First-principles data

Experimentally, unstrained Ni4B3 (C2/c) has a volume of 8.52 Å³/atom (diffraction). With PBE, we obtain for Ni4B3 (space group C2/c) ((001) in-plane biaxial strain of -1%) an average volume per atom of 8.5 A^3/atom.
When ZnO (P63mc) is measured, the volume is 11.90 Å³/atom (293 K, diffraction). With PBE+D3, we obtain for ZnO an average volume per atom of 12.2 A^3/atom.
When GaAs (F-43m) is measured, the volume is 22.59 Å³/atom (diffraction). Calculations on GaAs with RPBE yield an average volume per atom of 24.5 A^3/atom.
With PBE+D3(BJ), we obtain for MoTiSe2S2 (space group P-6m2) an average volume per atom of 19.0 A^3/atom.
Calculations on K5Cl4I (space group P4/mmm) with PBE yield an average volume per atom of 34.8 A^3/atom.
Calculations on Ga2InN3 (space group P3m1) with MACE-MPA-0 (machine-learned potential) yield an average volume per atom of 13.0 A^3/atom.
Calculations on YKOS (space group Pmm2) with LAK yield an average volume per atom of 27.1 A^3/atom.
Calculations on SnCdO2 (space group P4mm) with PBE+D3(BJ) yield an average volume per atom of 16.8 A^3/atom.